| Formula | Space group | Case | Theory | Remark | Result | lab value |
|---|---|---|---|---|---|---|
| Sc2SbS | Pnma | (013) surface | DFT (r2SCAN) | - | surface energy 0.94 J/m² | - |
| NaSrBO3 | P21/c | (100) surface | DFT (r2SCAN) | - | surface energy 0.72 J/m² | - |
| La4OsSi5O18 | P1 | - | hybrid DFT (HSE06) | - | theoretical band gap 2.73 eV | - |
| MnFe$_{2}$Ga$_{3}$ | Cmmm | - | DFT (r2SCAN) | - | density 7.86 g/cm³; energy above competing phases 9 meV/atom; cohesive energy 3.67 eV/atom; states at Fermi level 0.43 per eV per atom | - |
| Ca2Pt3O8 | R-3m | - | r2SCAN+rVV10 | - | magnetic moment 0.00 μB per atom | - |
| Ca$_{2}$Ru$_{3}$O$_{8}$ | C2/m | - | DFT (r2SCAN) | - | bulk modulus 136 GPa | - |
| Cl2 F1 Tb1 | C2/c, #15 | - | hybrid DFT (HSE06) | 4f levels left out | theoretical band gap 6.28 eV | - |
| KBaFeO3 | Cmce | - | r2SCAN+U | - | magnetic moment 0.00 μB per atom | - |
| HfTi | Cmcm | - | DFT (r2SCAN) | - | shear modulus 60 GPa; Young's modulus 153 GPa | - |
| 1T-SiTe2 | P-3m1 | - | r2SCAN+rVV10 | - | bulk modulus 33 GPa | - |
| NaV$_{2}$O$_{4}$ | Pmmn | - | r2SCAN+U | - | shear modulus 43 GPa; Young's modulus 110 GPa | - |
| rock-salt tin(II) telluride | - | - | r2SCAN+rVV10 | - | elongation of the equilibrium shape 1; flatness of the equilibrium shape 1; mean surface energy of the equilibrium shape 0.378 J/m²; formation energy of a 5 nm particle -0.191 eV per atom; sphericity of the equilibrium shape 0.97 | - |
| Y$_{2}$Zn$_{2}$Te (10$\bar{1}$3) surface | P$\bar{6}$m2 | - | DFT (r2SCAN) | - | surface energy 0.99 J/m² | - |
| CrGeTe3 | R-3 | - | DFT (r2SCAN) | - | bulk modulus 21 GPa | bulk modulus 48 GPa (298 K, Birch-Murnaghan fit with pressure derivative 4, high-pressure XRD) |
| Pd$_{13}$B$_{2}$ (01$\bar{1}$) surface | P$\bar{1}$ | - | DFT (r2SCAN) | - | work function 4.55 eV | - |
| RbCuO2 | Cmcm | - | hybrid DFT (HSE06) | - | volume 19.6 Å³ per atom | volume 19.50 Å³/atom (diffraction) |
| Cu$_{2}$AuAsTe$_{4}$ (111) surface | I$\bar{4}$2m | - | r2SCAN+rVV10 | - | surface energy 0.42 J/m² | - |
| LuNi$_{2}$Ge$_{2}$ (105) surface | I4/mmm | ISPIN = 1 | r2SCAN+rVV10 | - | surface energy 1.58 J/m² | - |
| ErRhP | I41md | (112) surface, slab: large | DFT (r2SCAN) | - | adsorption energy of CO by r2SCAN -1.967 eV | - |
| BiPd$_{2}$Te$_{3}$ | P$\bar{3}$m1 | - | DFT (r2SCAN) | - | bulk modulus 55 GPa | - |
| YRu2Si | Cmcm | (150) surface | DFT (r2SCAN) | - | surface energy 1.72 J/m² | - |
| TlAgSe | Pnma | neutral Vac$_{Ag}$, silver chemical potential at its upper limit | r2SCAN+rVV10 | - | formation energy 0.50 eV | - |
| Ti$_{2}$NbGa (001) surface | Cmcm | - | the study of adsorption in HSE06 (starting from r2SCAN's structures) | - | adsorption energy of O by HSE06 -3.201 eV | - |
| ScCoSi (201) surface | Pnma | - | the study of a molecule's splitting in DFT (r2SCAN, on a path from the gas that only a learned potential relaxed) | on (201) | barrier to splitting gaseous NH3 in r2SCAN 0.00 eV | - |
| perovskite LaPdO3 | - | - | r2SCAN+rVV10 | - | elongation of the equilibrium shape 1.11; flatness of the equilibrium shape 1.02; share of the equilibrium shape on its main form of face 49 %; mean surface energy of the equilibrium shape 1.22 J/m²; formation energy of a 5 nm particle -2.080 eV per atom; sphericity of the equilibrium shape 0.91 | - |
| Cu7Au | Fm-3m | (331) surface | r2SCAN+rVV10 | - | surface energy 1.92 J/m² | - |
| KPd$_{3}$Hg$_{2}$ (21$\bar{3}$1) surface | P6/mmm | - | DFT (r2SCAN) | - | surface energy 0.85 J/m² | - |
| alpha-ThSi2-type lanthanum digermanide (105) surface | - | - | DFT (r2SCAN) | on (105), next to La | barrier to splitting adsorbed H2 in r2SCAN 0.82 eV; barrier to splitting gaseous H2 in r2SCAN 0.681 eV; transition-state energy for splitting H2 in r2SCAN 0.68 eV | - |
| InAlSb$_{2}$ | P$\bar{4}$m2 | - | hybrid DFT (HSE06) | - | theoretical least direct gap 1.25 eV | - |
| Hf$_{3}$Ti$_{7}$Ga$_{3}$Sb$_{3}$ (0001) surface | P$\bar{6}$2m | - | DFT (r2SCAN) | - | adsorption energy of whole H2O in r2SCAN -0.98 eV | - |
| C$_{5}$H$_{3}$NI$_{2}$ | Fmm2 | - | r2SCAN+rVV10 | - | formation energy 0.14 eV per atom | - |
| AlHF2 | C2/c | - | r2SCAN+rVV10 | - | shear modulus 59 GPa; Young's modulus 125 GPa | - |